PET-OMAD-S (machine-learned potential) predicts that Ga2AlBN4 [Cm, No. 8] has a volume of 9.7 Å³ per atom. Experimentally, Ba (Im-3m) has a volume of 62.50 Å³/atom (5 K, diffraction). SCAN gives Ba [Im-3m] a volume of 64.7 Å³ per atom.